Simulation summary

crystal	symmetry	system	functional	remark	electrical resistivity at 300 K [μΩ-cm]	observed
TiSb₂ (titanium diantimonide)	I4/mcm	+1.5% (001) biaxial strain, out-of-plane dimension fixed	PBEsol	doubtful	52.8	-
hexagonal hafnium diboride	-	-	r2SCAN	-	5.0	resistivity 10 μΩ cm
Cu1 Ir1 Pt1 Ru1	P3m1	-	PBEsol	-	14.4	-
B2 RuGa	-	-	r2SCAN	-	10.7	-
Al1 Cu1	Pmmn	at the lattice parameters of PtCu	PBEsol	-	5.7	unstrained Al1 Cu1 (C2/m): resistivity 11.4 μΩ cm
AlB2-type yttrium diboride	P6/mmm	+1.5% (10-10) biaxial strain, out-of-plane dimension fixed	PBEsol	-	14.0	unstrained YB2 (P6/mmm): resistivity 39 μΩ cm (298 K)
B2 RuAl	Pm-3m	+0.8% biaxial strain in the (001) plane	PBEsol	-	7.0	unstrained RuAl (Pm-3m): resistivity 14.3 μΩ cm (polycrystal, 300 K, van der Pauw)
B2 MgAu	-	under uniaxial strain of -1.6% in the [001] direction	PBEsol	-	5.7	-
AlAg	R-3m	-	PBEsol	-	7.1	-
Al1 Mo1 Ni1 W1	F-43m	-	PBEsol	-	27.7	-
Al3 Cu1	P4/mmm	-	r2SCAN	-	3.8	-
NiAs-type nickel(II) telluride	P6₃/mmc	-	PBEsol	-	16.3	-
alpha-magnesium	-	-	PBEsol	-	3.8	resistivity 4.46 μΩ cm (hcp, 293 K)
epsilon-titanium hydride	-	shear strain of +2.25% between the [001] and [110] directions	r2SCAN	-	21.1	unstrained TiH2 (Fm-3m): resistivity 71 μΩ cm (polycrystal, 298 K, AC impedance at 10 Hz)
β-tungsten monoboride	-	-	r2SCAN	-	13.1	resistivity 86 μΩ cm (β)
hexagonal palladium monotelluride	-	under uniaxial strain of -1.2% in the [0001] direction	PBEsol	-	20.8	unstrained PdTe (NiAs-type hexagonal, P63/mmc): resistivity 61.7 μΩ cm (single crystal, 300 K, four-probe resistivity)
Al1 Na1 Si1	P4/nmm	+2% (001) biaxial strain	PBEsol	doubtful	87.1	unstrained Al1 Na1 Si1 (anti-PbFCl type, tetragonal, P4/nmm): resistivity 900 μΩ cm (single crystal, in the basal plane, 300 K, four-terminal resistivity)
NaPd	Fd-3m	-	r2SCAN	doubtful	12.2	-
Nb3Sb	Pm-3n	-	r2SCAN	doubtful	73.3	resistivity 70 μΩ cm (single crystal, 295 K, spot-welded leads)
RhCuAl2	P4/mmm	-	PBEsol	-	10.3	-
Nb1 W3	P4/mmm	-	PBEsol	-	3.9	-
rock-salt hafnium nitride	Fm-3m	under uniaxial strain of +2% in the [001] direction	PBEsol	-	12.1	unstrained HfN (rock-salt, Fm-3m): resistivity 33 μΩ cm (bulk, approximate)
Ta3Si	Pm-3n	on the lattice of V3Si	PBEsol	-	21.2	-
Al (aluminum)	Fm-3m	at a pressure of 6 GPa	PBEsol	-	1.9	Al (Fm-3m) at ambient pressure: resistivity 2.65 μΩ cm (polycrystal, 293 K, handbook value)